Formula; Space group; System; experiment; Method; Result
Rb3AuSeS; R3c; on the lattice of K3AuSeS; -; r²SCAN; "lowest optical phonon frequency at Γ (imaginary shown as negative) 43.86 cm-1; ⟨ε∞⟩ 3.548; directionally averaged long-wavelength refractive index 1.884; birefringence (ne − no) 0.316"
ThCdNAs; R-3m; -; -; HSE06; lowest optical phonon frequency at Γ (imaginary shown as negative) 64.41 cm-1
monoclinic Ga2SeTe2; Cc; -1.5% (010) biaxial strain, out-of-plane dimension fixed; unstrained Ga2SeTe2 (defect zincblende, vacancies without long-range order, F-43m): band gap 1.27 eV (optical transmission and reflectance); TASK; calculated minimum direct band gap 2.002 eV
orthorhombic Sc2AlN3; Immm; at 2 gigapascals; -; BEEF-vdW; calculated minimum direct band gap 1.700 eV
cubic TaCr2Mn; F-43m; (111)-plane biaxial strain: +1.2%; -; LDA; "electronic density of states near the Fermi level (within about 0.2 eV) 0.724 states/eV per atom; average electron speed at the Fermi level 2.300 10⁵ m/s"
CsZnAgSe2; Cmme; -; -; N12; total (electronic + ionic) dielectric constant 11.1
AlBNP; Pmm2; -; -; r²SCAN; "cell parameter a 2.797 angstrom; unit-cell parameter b 3.345 angstrom; c lattice constant 4.771 angstrom; density ρ 3.079 g/cm^3; mean distance to the closest neighbouring atom 1.796 angstrom"
monoclinic BaSrTiTe4; P21/m; -; -; r²SCAN; "directional harmonic mean hole mass ⟨1/mh*⟩⁻¹ 0.579 m_e; highest Gamma-point phonon wavenumber of the calculated cell 317.0 cm-1"